Computed values

vdW-DF run on wurtzite cuprous chloride (space group P6_3mc, #186), (10-10) surface plane, slab thickness = 9.9 Å finished: ionization energy = 5.63 eV
HSE06@PBE run on ordered Ga0.5Al0.5As (space group Pmn2_1, #31), (100) surface plane, slab thickness = 6.1 Å finished: ionization energy = 5.61 eV
GGA-PBE run on BrPbS2Sb (space group C2/m, #12), (100) surface plane, slab thickness = 6.8 Å finished: ionization energy = 5.13 eV
revPBE+D3 run on In2TeSe (space group R3m), sheet, 2 layers (remark: doubtful) finished: ionization energy = 4.76 eV
LAK run on magnesium phosphide (Mg3P2) (space group P-3m1, #164), (11-20) surface plane, slab thickness = 6.2 Å finished: ionization energy = 4.85 eV
GGA-PBE run on ordered Zn0.5Hg0.5Te (space group R3m, #160), (11-20) surface plane, slab thickness = 6.8 Å finished: ionization energy = 5.12 eV
GGA-PBEsol run on ordered Sn0.5Si0.5O2 (space group Pmn2_1, #31), (100) surface plane, slab thickness = 4.4 Å finished: ionization energy = 6.88 eV
WC run on silicon diselenide (SiSe2) (space group I-42d, #122), (110) surface plane, slab thickness = 6.3 Å finished: ionization energy = 6.07 eV
GGA-PBE run on Pb2Se3Sn4Te3 (space group P2/m, #10), (110) surface plane, slab thickness = 7.6 Å finished: ionization energy = 4.87 eV
HSE06@PBE run on delafossite silver aluminum oxide (space group R-3m, #166), (11-20) surface plane, slab thickness = 8.7 Å finished: ionization energy = 6.34 eV
GGA-PBE run on diamond cubic silicon (space group Fd-3m, #227), (111) surface plane, 15.7 Å film with H-terminated surfaces finished: ionization energy = 4.75 eV
GGA-PBE run on CaMgO4 (space group P2_1/c, #14), (001) surface plane, slab thickness = 10.3 Å finished: ionization energy = 4.45 eV
LDA run on zinc-blende Si0.5Ge0.5, (110) surface plane, 3.9 Å film with H-terminated surfaces finished: ionization energy = 4.87 eV
r²SCAN run on indium(III) antimonide (InSb), (110)-oriented film, approx. thickness 12 Å, P instead of the outermost Sb finished: ionization energy = 5.01 eV
GGA-PBE run on AlGaO6W (space group P-42_1m, #113), (100) surface plane, slab thickness = 9.2 Å finished: ionization energy = 7.53 eV
GGA-PBEsol run on K4HgP2 (space group R-3m), (11-20) surface, 8.4 Å film finished: ionization energy = 2.81 eV
optB88-vdW run on GST-225 (Ge2Sb2Te5) (space group Cm, #8), (010) surface plane, slab thickness = 12.0 Å finished: ionization energy = 4.60 eV
r2SCAN+D3(BJ) run on 2H-gallium(III) phosphide, (10-10) surface plane, slab thickness = 13.3 Å finished: ionization energy = 5.47 eV; vs experiment: GaP (F-43m): ionisation energy = 6.05 eV
r²SCAN run on MoSe6Te2W3, atomically thin sheet (remark: doubtful) finished: ionization energy = 4.99 eV
GGA-PBEsol run on Cs2PtH3F3 (space group Fmm2), (110) surface, 12.4 Å film finished: ionization energy = 5.49 eV
LDA run on ordered Sn0.25Ge0.75I2 (space group R-3m, #166), atomically thin sheet, 1L finished: ionization energy = 5.74 eV
PBE+D3 run on monoclinic InSe (space group C2/m), sheet, 1 layer finished: ionization energy = 5.40 eV
WC run on galena (lead sulphide) (space group Fm-3m, #225), (001) surface plane, slab thickness = 15.0 Å finished: ionization energy = 4.33 eV; vs experiment: PbS (Fm-3m): ionisation energy = 5 eV (photoemission threshold)
LAK run on NNbO (space group I4_1md, #109), (110) surface plane, slab thickness = 8.4 Å finished: ionization energy = 6.56 eV
GGA-PBEsol run on BrILa2N2, atomically thin sheet (remark: doubtful) finished: ionization energy = 5.19 eV
rev-vdW-DF2 run on WS2 (space group P63/mmc), sheet, 2 layers finished: ionization energy = 5.44 eV; vs experiment: WS2 (R3m): ionisation energy = 5.74 eV (film, 1 layer)
PBE+D3(BJ) run on Al5P3As2 (space group R3m), (11-20) surface, 4.0 Å film finished: ionization energy = 5.86 eV
r2SCAN+D4 run on lithium hydroxide (LiOH) (space group P4/nmm, #129), atomically thin sheet, 3-layer stack finished: ionization energy = 5.22 eV
rev-vdW-DF2 run on SiP (space group C2/m), sheet, 1 layer finished: ionization energy = 6.11 eV
r²SCAN run on tetragonal rutile stannic oxide, (100) surface plane, slab thickness = 9.7 Å finished: ionization energy = 8.44 eV; vs experiment: SnO2 (P42/mnm): ionisation energy = 7.9 eV
PW91 run on PtSiZr (space group Pnma, #62), (001) surface plane, slab thickness = 15.2 Å finished: ionization energy = 3.56 eV
LDA run on Mg4I3Br5, sheet finished: ionization energy = 6.51 eV